First-principles data

Crystal, Symmetry, Case, Theory, Remark, Result, experimental value
bcc tungsten, -, -, r²SCAN, -, density of states within about 0.2 eV of the Fermi level 0.385 states/eV per atom; mean Fermi velocity 8.420 10⁵ m/s; shear modulus (Hill average) 159.2 GPa; Young's modulus (Hill average) 408.2 GPa; elastic constant C11 543.1 GPa; elastic constant C12 196.8 GPa, "shear modulus 152 GPa (bcc), Young's modulus 407 GPa (wire), C11 501 GPa (cubic, single crystal, 293 K), C12 204.4 GPa (single crystal, 300 K)"
rock-salt ZrN, Fm-3m, +2% biaxial strain in the (001) plane, RPBE, -, "density of states within about 0.2 eV of the Fermi level 0.355 states/eV per atom; mean Fermi velocity 9.526 10⁵ m/s; energy relative to the unstrained cell 16.14 meV/atom; mean in-plane stress, positive in tension 9.995 GPa", -
Ni2Fe3, C2/m, uniaxial [001] strain of -0.75%, GGA-PBE, -, "density of states within about 0.2 eV of the Fermi level 1.053 states/eV per atom; spin polarisation near the Fermi level -59.47 %; largest spin moment on one atom 2.619 μB; energy relative to the unstrained cell 0.728 meV/atom; uniaxial stress, positive in tension -2.464 GPa", "unstrained Fe0.6Ni0.4 (alloy, Fm-3m): ordered moment 2.44 μB (polycrystal, for Fe, 298 K, disordered, neutron scattering)"
MoWGe2Si2, Cmmm, +1.5% [100]/[010] shear strain, DFT-LDA, -, density of states within about 0.2 eV of the Fermi level 0.180 states/eV per atom, -
Mo2NbN3, Immm, -, SCAN, -, density of states within about 0.2 eV of the Fermi level 0.598 states/eV per atom, -
CuRu2, P4/mmm, -, revPBE, -, density of states within about 0.2 eV of the Fermi level 1.532 states/eV per atom; mean Fermi velocity 3.726 10⁵ m/s, -
Nb2TaC3, P-3m1, at the lattice parameters of TaNb2N3, AM05, -, density of states within about 0.2 eV of the Fermi level 0.324 states/eV per atom, -
MoReS4, P-6m2, on the lattice of MoReSe4, rev-vdW-DF2, -, density of states within about 0.2 eV of the Fermi level 0.474 states/eV per atom, -
NbWMoSi6, Fmm2, +0.8% biaxial strain in the (001) plane, DFT-LDA, -, density of states within about 0.2 eV of the Fermi level 0.293 states/eV per atom, -
MnCoNiPb, F-43m, -, r²SCAN, -, density of states within about 0.2 eV of the Fermi level 0.225 states/eV per atom; mean Fermi velocity 7.597 10⁵ m/s; spin polarisation near the Fermi level 46.44 %; largest spin moment on one atom 3.884 μB, -
NbV2TiSi4, Pmm2, -, SCAN, -, density of states within about 0.2 eV of the Fermi level 0.511 states/eV per atom, -
C15 yttrium dialuminide, -, -, GGA-PBE, doubtful, density of states within about 0.2 eV of the Fermi level 0.591 states/eV per atom, -